Simulation summary

When diamond cubic Si (space group Fd-3m) (at 6 GPa) is calculated with GGA-PBE (remark: without LO-TO splitting), the top optical phonon is 533 cm-1. In the lab, Si (diamond cubic, Fd-3m) at ambient pressure shows a highest zone-centre phonon of 520 cm⁻¹ (single crystal, micro-Raman).

We ran PET-OMAD-S (machine-learned potential) on CsCl-type CuY (remark: without LO-TO splitting) and found that its top optical phonon is 145 cm-1.